In experiments on CePt (Cmcm), the formation enthalpy is -207.6 kJ/mol, or -1.076 eV/atom (298 K, high temperature calorimetry). r2SCANh predicts that CePt (space group Cmcm, orthorhombic) has an E_form of -1.4 eV per atom.
In the lab, B2S3 (P21/c) shows a formation enthalpy of -252.3 kJ/mol (monoclinic, 298 K). MACE-MPA-0 (a learned potential that was trained on PBE), at its own relaxed structure and not DFT's gives monoclinic B2S3 (space group P21/c, monoclinic) an E_form of -0.4 eV per atom.
revPBE predicts that La2O2(SO4) (space group C2/c, monoclinic) has an E_form of -2.5 eV per atom.
In the lab, NdFeO3 (Pnma) shows a formation enthalpy of -1360 kJ/mol, or -2.819 eV/atom (compiled experimental thermochemistry). BEEF-vdW predicts that NdFeO3 (space group Pnma) has an E_form of -2.4 eV per atom.
Experimentally, BeI2 (phase not stated) has a formation enthalpy of -189 kJ/mol (298 K). rev-vdW-DF2 gives beta-BeI2 an E_form of -0.6 eV per atom.
In the lab, ThC (Fm-3m) shows a formation enthalpy of -29.6 kcal/mol (298.15 K, combustion calorimetry). DFT-r2SCAN gives rock-salt ThC (space group Fm-3m) an E_form of -0.4 eV per atom.
In the lab, Li2SO4·H2O (P21) shows a formation enthalpy of -414.8 kcal/mol for Li2SO4(H2O) (298 K). HSEsol predicts that Li2SO4·H2O (space group P21, monoclinic) has an E_form of -1.8 eV per atom.
DFT-r2SCAN gives LiSrAlF6 (space group P-31c, trigonal) an E_form of -3.9 eV per atom.
Experimentally, ZnMn2O4 (I41/amd) has a formation enthalpy of -1337 kJ/mol (hetaerolite, 298.15 K). PBE0 predicts that ZnMn2O4 (space group I41/amd) has an E_form of -1.9 eV per atom.
revPBE gives YbAgGe (space group P-62m, hexagonal) an E_form of -0.5 eV per atom.
vdW-DF2 predicts that ErSi (space group Cmcm) has an E_form of -0.6 eV per atom.
DFT-HSE06 gives half-Heusler HfPtSn an E_form of -1.2 eV per atom.